DFT results

Task: estimate the DFT-PBEsol result for AuCu3-type ScGa₃ (remark: doubtful).
Answer: electron-phonon coupling constant λ 0.577
As measured, it has an electron–phonon coupling constant of 0.45 (by McMillan's formula, inverted McMillan formula from Tc and the Debye temperature).

Q: What does GW (G0W0 from PBE) give for trigonal YAlN₂ [No. 156]?
A: The calculated smallest direct gap is 3.396 eV.